hybrid DFT (HSE06) predicts that CdMg₂Se₄Zn [No. 8] (-0.8% equibiaxial strain in (001)) has a theoretical band-gap energy of 2.6 eV. DFT (PBEsol) gives ordered LuTe₀.₅S₀.₅ [No. 166] a bulk modulus B0 of 87 GPa. DFT (PBEsol) gives CaKRbSb₂Sr [No. 25] an average high-frequency dielectric constant of 6.261 and a polarization-averaged long-wavelength refractive index of 2.502. PET-OMAD-S (machine-learned potential) predicts that Cl₄RbSTa [No. 5] has a formation enthalpy of -1.5 eV/atom. DFT (PBEsol) predicts that IrRuScZr [No. 216] has a volume of 17 Å3/atom. DFT (PBEsol) gives GeMoO₂ [No. 166] ([112̄0] axis strained by -3%, remaining dimensions unchanged) (remark: doubtful) an electronic density of states near the Fermi level (within about 0.2 eV) of 0.324 states/eV per atom and an E_strain of 9.674 meV/atom. Experimentally, GeMgN2 (Pna21) has a band gap of 4.28 eV (film, optical transmittance). revTPSS gives GeMgN₂ [No. 122] (-3.6% equibiaxial strain in (110)) a theoretical minimum direct band gap of 2.834 eV. WC predicts that AlO₆ScSr₂ [No. 225] has an electronic density of states near the Fermi level (within about 0.2 eV) of 0.795 states/eV per atom. rev-vdW-DF2 predicts that Al₃Ga₂Mg₃Pd [No. 189] has an electronic density of states near the Fermi level (within about 0.2 eV) of 0.343 states/eV per atom. PET-OMat-S (machine-learned potential) predicts that In₅N₆Sc [No. 157] has a volume of 16 Å3/atom. DFT (r2SCAN) gives MgCd2ZnS4 [P-42m] a ρ of 3.972 g/cm3, a mean nearest-neighbour (NN) spacing of 2.414 Å, an a-axis length of 5.694 Å, a c-axis lattice parameter of 5.710 Å, an average distance from Mg to its 4 nearest neighbors of 2.451 Å and an average distance from Cd to its 4 nearest neighbors of 2.536 Å. DFT (PBEsol) gives HgAlInSe4 [I-4] an elastic stiffness coefficient c33 of 45.09 GPa, an elastic stiffness coefficient c44 of 25.35 GPa, a maximum zone-centre phonon frequency ω_max of the modelled cell of 359.1 cm-1, an E_mix (ref. HgIn₂Se₄ and HgAl₂Se₄, both I4̄) of 0.948 meV/atom, a Poisson's ratio (Voigt–Reuss–Hill average) of 0.282 and a polycrystalline P-wave velocity of 3.063 km/s. r2SCAN+D3(BJ) predicts that HfSeTe [No. 12] (+1.5% equibiaxial strain in (100)) has a lowest q = 0 optical phonon frequency ν_opt (minus sign if imaginary) of 54.88 cm-1. Measurements on Ga2O3 (C2/m) find a volume of 10.44 Å³/atom (273 K, diffraction). PET-OMAD-S (machine-learned potential) predicts that β-Ga2O3 [C2/m] has a volume of 11 Å3/atom. DFT (r2SCAN) gives AlCr₃ [No. 225] (remark: doubtful) a lowest q = 0 optical phonon frequency ν_opt (minus sign if imaginary) of 216.8 cm-1. HSEsol+SOC predicts that Ge₃SiSn₂ [No. 156] has an electronic density of states near the Fermi level (within about 0.2 eV) of 0.023 states/eV per atom.